DFT results

Compound  Symmetry  Theory  Compression modulus [GPa]  experiment
zincblende HgTe  -  PET-OMat-S+D3(BJ) (machine-learned potential)  41  bulk modulus = 42.3 GPa
BiSbSeTe2  R3m, no. 160  PET-MAD-S 1.6+D3(BJ) (machine-learned potential)  32  -
Al5As2PSb2  C2  MACE-MPA-0 (machine-learned potential)  69  -
Zr3TiLi4  I4mm  PET-OMat-S (machine-learned potential)  28  -
Mg3Ag  Immm  MACE-MPA-0 (machine-learned potential)  44  -
GaAl5As6  P31m, no. 157  PET-MAD-S 1.6 (machine-learned potential)  68  -
Sn6Ge3Pb2Si  C2  PET-OMat-S (machine-learned potential)  39  -
ordered Mg0.5Zn0.5Sn0.5Ge0.5O3  R3, no. 146  rigid-ion Morse (force field)  161  -